Simulation summary

At the DFT (LDA) level, a sheet of orthorhombic Sb2Se3 (space group Pnma) (2 layers) shows a VBM depth below vacuum of 5.07 eV. Experimentally, Sb2Se3 (orthorhombic, Pbnm setting, Pnma) has an ionisation energy of 5.13 eV ((100) face, XPS valence band edge and secondary electron cut-off).

According to PBE+D3(BJ), Bi2Sb2Se3STe2 (space group Pm) has an avg. distance from Se to its 3 NNs of 2.854 Å and an avg. distance from S to its 3 NNs of 2.699 Å.